{"compound": "CdZnO2", "space_group": "R-3m", "method": "PBE", "heat of formation [eV per atom]": -1.10}
{"compound": "Hf₃Ti₂MoN₆", "space_group": "No. 6", "system": "(010) plane strained biaxially by -2.4%", "method": "MACE-MPA-0 (machine-learned potential)", "E_strain [meV per atom]": 16.79, "mean in-plane stress (negative in compression) [GPa]": -10.87}
{"compound": "simple cubic Sb", "method": "SevenNet-l3i5 (machine-learned potential)", "average volume per atom [Å³ per atom]": 30.0, "observed": "volume 31.55 Å³/atom (diffraction)"}
{"compound": "Ta₃SnS₆", "space_group": "No. 193", "method": "PW91", "DOS near E_F (about ±0.4 eV) [states/eV per atom]": 0.268}
{"compound": "gamma-CoV₂O₆", "method": "PBE+U", "length of lattice vector a [Å]": 4.869, "b-axis lattice constant [Å]": 7.297, "c-axis length [Å]": 9.004, "observed": "a = 7.18, b = 8.899, c = 4.812 Å (295 K, powder X-ray diffraction, on the paper's own axes)"}
{"compound": "GaTe", "system": "sheet", "method": "r²SCAN", "hole effective mass m_h* harmonically averaged over directions [m0]": 1.729, "average in-plane Young's modulus of the sheet [N/m]": 64.10}
{"compound": "Fe₅Co₂PtNi₂", "space_group": "No. 123", "method": "EAM (force field)", "remark": "doubtful: it relaxed to a cell whose proportions differ from the given one's by over 8%", "polycrystalline shear modulus in the Voigt-Reuss-Hill approximation [GPa]": 62.88, "Hill-averaged Young's modulus [GPa]": 168.3, "elastic stiffness constant C11 [GPa]": 212.6, "elastic stiffness constant C12 [GPa]": 166.3, "elastic stiffness constant C13 [GPa]": 154.9, "elastic stiffness constant C33 [GPa]": 191.7}
{"compound": "ordered Mg₀.₆₂₅Cd₀.₃₇₅S", "space_group": "No. 35", "method": "HSE06", "remark": "doubtful: it includes the strain energy of another functional's geometry", "energy relative to the P-4 ordering [meV per atom]": 2.111}